DFT results

cubic CsPbBr₃, biaxially strained by -1% in the (111) plane | DFT-PBE | cell volume per atom: 43.0 Å³ per atom; vs lab value: unstrained CsPbBr3 (Pm-3m): volume = 40.45 Å³/atom (diffraction)
iron cobalt boride (FeCoB₂) in Amm2, #38, -1% [100] uniaxial strain | SevenNet-0 (machine-learned potential) | cell volume per atom: 7.9 Å³ per atom